| compound | symmetry | system | theory | remark | result | measured |
|---|---|---|---|---|---|---|
| seleninyl difluoride (SeOF2) | P2_1/m, no. 11 | at a pressure of 2 GPa | PBEsol+D3 | - | volume 13.2 Å³/atom | SeOF2 (Pca21) at ambient pressure: volume 16.44 Å³/atom (diffraction) |
| ScZrPd6 | P4/mmm | - | PET-OMat-S (machine-learned potential) | - | lowest optical phonon at the zone centre (negative if imaginary) 87.44 cm⁻¹ | - |
| beta-Ga2Se3 | Cc | +4.5% biaxial strain in the (010) plane | DFT (LDA) | - | volume 25.2 Å³/atom | unstrained Ga2Se3 (Cc): volume 24.56 Å³/atom (diffraction) |
| TiIrCu4 | F-43m | - | r2SCAN+rVV10 | - | volume 12.4 Å³/atom | - |
| MgIn2TiO6 | R3, no. 146 | - | DFT-HSE06 | - | theoretical smallest direct gap 4.433 eV | - |
| NaAg4Cl5 | I4/mmm, no. 139 | - | PET-MAD-S 1.6+D3(BJ) (machine-learned potential) | - | lowest optical phonon at the zone centre (negative if imaginary) 10.24 cm⁻¹ | - |
| Sr2YAgS4 | P2/m, no. 10 | - | r2SCAN+SOC | - | hole mass (harmonic mean over directions) 0.628 m_e | - |
| ZnPb2I6 | C2/m, no. 12 | - | MS0 | - | mean electron mass 0.51 m_e | - |
| magnesium monoxide (MgO) | P4_2/mnm, no. 136 | [110] axis strained by -1.5%, remaining dimensions unchanged | PET-OMAD-S (machine-learned potential) | - | energy relative to the unstrained cell 1.506 meV/atom; uniaxial stress, positive in tension -2.580 GPa | - |
| BaGa2As2 | R-3m | - | DFT-r2SCAN | - | volume 26.0 Å³/atom | BaGa2As2 (P21/c): volume 25.62 Å³/atom (200 K, diffraction) |
| Na2CuSbS4 | I-42m | - | DFT-HSE06 | doubtful | hole mass (harmonic mean over directions) 1.129 m_e | - |
| zinc dioxide (ZnO2) | Pa-3, no. 205 | under biaxial strain of +3% in the (001) plane, other dimensions fixed | PET-OMat-S (machine-learned potential) | - | energy relative to the unstrained cell 15.17 meV/atom; mean in-plane stress, positive in tension 7.233 GPa | - |
| Al4P3As | Amm2 | - | PET-OMat-S (machine-learned potential) | - | energy of formation -0.59 eV/atom | - |
| half-Heusler ZrRuTe | - | [111] axis strained by +2.4%, remaining dimensions unchanged | N12 | - | theoretical band gap 0.95 eV | - |
| CsClF6 | R-3m, no. 166 | -1% uniaxial deformation along [11-20] | HISS | - | theoretical smallest direct gap 5.274 eV; energy relative to the unstrained cell 0.099 meV/atom; uniaxial stress, positive in tension -0.084 GPa | - |
| RbPbSbCl6 | P312, no. 149 | - | DFT-r2SCAN | - | volume 35.7 Å³/atom | - |